Simulation summary

Compound & Symmetry & System & Functional & Result & measured \\
\hline
ScPd3 & Pm-3m & on the lattice of TiPd3 & r2SCAN & calculated band gap 0.0 eV & - \\
NbRuAgAl & I-4m2 & - & PBEsol & lowest zone-center optical phonon frequency (negative if imaginary) 112.2 cm^-1 & - \\
NaCl-type SrSe & - & - & SCAN & mean atomic volume 31 A^3/atom & volume 30.23 Å³/atom (diffraction) \\
epsilon-Ti2N & - & +2.4% biaxial strain in the (001) plane & PBEsol & average DOS within approximately ±0.2 eV of the Fermi level 0.485 states/eV per atom; direction-averaged Drude plasma frequency 3.708 eV; ħω_p,ab 3.007 eV; intraband plasma frequency ωp (E ∥ c) 4.814 eV; orientationally averaged ρλ figure of merit 13.12 10⁻¹⁶ Ω m²; (ρλ)_ab 19.86 10⁻¹⁶ Ω m² & - \\